Simulation summary

PBEsol+SOC run on cubic ScNi₄Co (F4̄3m) finished: magnetization M = 0.5 μB per atom
r²SCAN run on monoclinic Hf₂TaWC₄ (C2/m) finished: ⟨dNN⟩ (Ta site, 6-fold coordination) = 2.232 Å
HSE run on tetragonal LaSr₃Pd (I4mm) finished: c44 = 11.61 GPa, Poisson's ratio (Voigt–Reuss–Hill average) = 0.245, longitudinal acoustic velocity (polycrystalline average) = 2.895 km/s, S-wave velocity of the polycrystalline material = 1.683 km/s, ΘD (elastic) = 156.4 K
r2SCAN+SOC run on cubic Li₃VTe₄ (P4̄3m) finished: electron effective mass = 1.91 mₑ
MACE-MPA-0 (machine-learned potential) run on CaScCu2Ge2 (P-3m1) finished: c44 = 35.53 GPa, Poisson's ratio (Voigt–Reuss–Hill average) = 0.228, longitudinal acoustic velocity (polycrystalline average) = 4.893 km/s, S-wave velocity of the polycrystalline material = 2.905 km/s, ΘD (elastic) = 361.4 K
EAM (force field) run on Ta2W5 (C2/m), +2% biaxial strain in the (001) plane finished: mean atomic volume = 17 Å³ per atom
r²SCAN run on monoclinic AgAuIn₃ (P2/m) finished: electronic DOS in a window of about ±0.2 eV centered on the Fermi energy = 0.383 states/eV per atom
SevenNet-0 (machine-learned potential) run on Cu3InSn3Bi (Pmm2), at 4.5 GPa finished: mean atomic volume = 21 Å³ per atom
r2SCAN+rVV10 run on trigonal BaAg₂C₂O₆ (P3̄) finished: calculated Eg^dir = 3.336 eV
Stillinger-Weber (force field) run on rhombohedral ordered Hg₀.₈Zn₀.₂S₀.₈Se₀.₂ (R3m) finished: incompressibility = 70 GPa
GGA-PBEsol run on tetragonal MnRh₅Co₂ (I4/mmm) finished: ρ = 11.36 g/cm3, average nearest-neighbour interatomic distance = 2.572 Å, cell parameter a = 3.722 Å, c lattice constant = 14.51 Å, ⟨dNN⟩ (Co site, 12-fold coordination) = 2.581 Å
r2SCAN+rVV10 run on MgCu2-type ScNi₂, +1% [001] uniaxial strain finished: mean atomic volume = 13 Å³ per atom [observed: unstrained ScNi2 (Fd-3m): volume = 13.84 Å³/atom (diffraction)]
GGA-PBEsol run on Nb3W6Ta2Mo (Immm), at 3 GPa finished: electronic DOS in a window of about ±0.4 eV centered on the Fermi energy = 0.556 states/eV per atom
revTPSS run on tetragonal Ni₇GaAs₂ (I4/mmm), +2% (001) biaxial strain finished: electronic DOS in a window of about ±0.2 eV centered on the Fermi energy = 0.560 states/eV per atom
HSE run on monoclinic AgNiF₄ (P2₁/c), collinear uudd ordering finished: magnetization M = 0.0 μB per atom
GGA-PBEsol run on tetragonal VMnAl₂ (P4/mmm) finished: c13 = 127.9 GPa, c33 = 136.6 GPa, c44 = 135.0 GPa, largest local magnetic moment (spin contribution) = 2.288 μB, Poisson's ratio (Voigt–Reuss–Hill average) = 0.292, longitudinal acoustic velocity (polycrystalline average) = 6.838 km/s